D1a WNi4 was studied in r²SCAN, where its volume equals 11 Å³ per atom. Experiment gives it a volume of 11.67 Å³/atom (diffraction). C10H4N2S2 in P-1 (at 2 GPa) was studied in rVV10, where its volume equals 11 Å³ per atom. Experimentally, C10H4N2S2 (P-1) at ambient pressure has a volume of 12.78 Å³/atom (173 K, diffraction). Within PBEsol, Cs2RbScF6 in Fm-3m is found to have a volume of 20 Å³ per atom. Within PBEsol, HZnOF in Pmn21 is found to have a volume of 9 Å³ per atom. In experiments on HZnOF (Pnma), the volume is 9.38 Å³/atom (diffraction).